{"compound": "Ta5Ru", "space_group": "C2/m", "system": "(310) surface", "method": "r²SCAN", "surface formation energy [J m⁻²]": 2.8}
{"compound": "Co2CrGa", "space_group": "Fm-3m", "method": "r²SCAN", "V/N [Å^3/atom]": 11, "measured": "volume = 12.23 Å³/atom (diffraction)"}
{"compound": "Tm3CdN", "space_group": "Pm-3m", "method": "r²SCAN", "remark": "4f moments left out", "total magnetic moment per atom [μB/atom]": 0.0}
{"compound": "Bi4CdTe7", "space_group": "P-3m1", "method": "HSE", "calculated band gap [eV]": 0.7}
{"compound": "Ba5Ag6", "space_group": "Cmmm", "method": "r²SCAN", "density [g/cm^3]": 5.78, "decomposition energy ΔEd (compound minus competing phases) [meV atom⁻¹]": 10, "cohesive energy [eV per atom]": 2.75, "N(EF) [per eV per atom]": 0.61}
{"compound": "Bi4Te5S", "space_group": "R-3m", "method": "HSE", "calculated band gap [eV]": 0.7}
{"compound": "Mn3FeGe2", "space_group": "Ibam", "system": "non-spin-polarized", "method": "r2SCAN+rVV10", "density [g/cm^3]": 8.47, "cohesive energy [eV per atom]": 3.53, "N(EF) [per eV per atom]": 1.097}
{"compound": "Zr2TcAl", "space_group": "P4/mmm", "method": "r²SCAN", "bulk elastic modulus [GPa]": 141}
{"compound": "CdCN2", "space_group": "R-3m", "method": "r2SCAN+U, scaled to measurement", "Mn²⁺ emission energy (r2SCAN+U) [eV]": 1.72}
{"compound": "Sc12C5N", "space_group": "C2/m", "method": "r²SCAN", "remark": "the magnetic order is undecided", "maximum local magnetic moment [μB]": 0.12, "μ_0M_s [T]": 0.02, "absolute spin polarisation at the Fermi level [%]": 2}
{"compound": "Sc4C3", "space_group": "I-43d", "system": "S at an interstitial site (S_{i})", "method": "r²SCAN", "E_bind (single S interstitial) [eV]": -1.12, "relaxation volume of one S interstitial [Å3]": 27.7, "change in total magnetic moment of the cell on adding one S atom [μB]": 0.00}
{"compound": "Sc3AlN", "space_group": "Pm-3m", "system": "(210) surface", "method": "r²SCAN", "work function [eV]": 3.3}